First-principles data

Compound & Symmetry & Case & Method & Result & observed \\
\hline
CdMnCl$_4$ & - & 2D sheet, uniaxial ΔL/L$_0$ = -2% along the in-plane direction orthogonal to a shortest lattice vector & GGA-PBEsol & unit cell dimension a 3.740 angstrom; length of lattice vector b 6.337 angstrom; mean NN distance 2.528 angstrom; thickness excluding van der Waals radii 2.872 angstrom; shortest Cd nearest-neighbour distance 2.601 angstrom; longest Cd–X distance (X = first-shell neighbor) 2.612 angstrom & - \\
CoNbS$_4$ & - & 2D sheet, uniaxial ε = +1% along the shortest lattice translation & GGA-PBE & unit cell dimension a 3.399 angstrom; length of lattice vector b 5.371 angstrom; mean NN distance 2.332 angstrom; thickness excluding van der Waals radii 3.053 angstrom; shortest S nearest-neighbour distance 2.310 angstrom; longest S–X distance (X = first-shell neighbor) 2.467 angstrom & - \\
LaYTa$_2$O$_8$ & P2 & +0.8% strain applied along the [001] axis & GGA-PBEsol & unit cell dimension a 5.188 angstrom; length of lattice vector b 5.537 angstrom; length of lattice vector c 5.422 angstrom; density 7.711 g/cm3; mean NN distance 1.994 angstrom; shortest Y nearest-neighbour distance 2.292 angstrom & - \\
EuCoGe & Pnma & - & PBE+U & unit cell dimension a 7.427 angstrom; length of lattice vector b 4.472 angstrom; length of lattice vector c 6.864 angstrom & - \\
Hf2Zr3O10 & R-3m & at 6 GPa & GGA-PBEsol & unit cell dimension a 3.544 angstrom; length of lattice vector c 43.40 angstrom; density 8.344 g/cm3; mean NN distance 2.162 angstrom; shortest O nearest-neighbour distance 2.150 angstrom; longest O–X distance (X = first-shell neighbor) 2.188 angstrom & - \\
EuAuSn$_2$ & Cmcm & - & PBE+U & unit cell dimension a 4.786 angstrom; length of lattice vector b 18.53 angstrom; length of lattice vector c 9.853 angstrom & - \\
Fe$_5$Ni$_3$ & C2 & -4.5% strain applied along the [010] axis & GGA-PBEsol & unit cell dimension a 4.961 angstrom; length of lattice vector b 14.04 angstrom; length of lattice vector c 2.479 angstrom; density 8.758 g/cm3; mean NN distance 2.444 angstrom; shortest Fe nearest-neighbour distance 2.418 angstrom & - \\
TaSiCSn & P3m1 & - & GGA-PBEsol & unit cell dimension a 3.143 angstrom; length of lattice vector c 23.05 angstrom; density 8.580 g/cm3; mean NN distance 2.176 angstrom; shortest Si nearest-neighbour distance 1.778 angstrom; longest Si–X distance (X = first-shell neighbor) 1.926 angstrom & - \\
beta-Ti3Au & Pm-3n & - & r²SCAN & unit cell dimension a 5.088 angstrom; density 8.588 g/cm3; mean NN distance 2.619 angstrom; shortest Ti nearest-neighbour distance 2.544 angstrom; longest Ti–X distance (X = first-shell neighbor) 3.116 angstrom & a = 5.096 Å (diffraction) \\
Cd$_2$HgTe$_3$ & P3m1 & - & GGA-PBE & unit cell dimension a 4.678 angstrom; length of lattice vector c 11.44 angstrom; density 6.188 g/cm3; mean NN distance 2.860 angstrom & - \\
HfMoCN & Pm & (001) plane strained biaxially by +1% & GGA-PBEsol & unit cell dimension a 5.314 angstrom; length of lattice vector b 5.869 angstrom; length of lattice vector c 5.255 angstrom; density 10.57 g/cm3; mean NN distance 2.086 angstrom; shortest Hf nearest-neighbour distance 2.091 angstrom & - \\
PbS$_2$O$_5$ & P2$_1$/c & (001) plane strained biaxially by +3% & GGA-PBEsol & unit cell dimension a 4.609 angstrom; length of lattice vector b 9.539 angstrom; length of lattice vector c 12.03 angstrom; density 4.673 g/cm3; mean NN distance 1.651 angstrom; shortest Pb nearest-neighbour distance 2.474 angstrom & - \\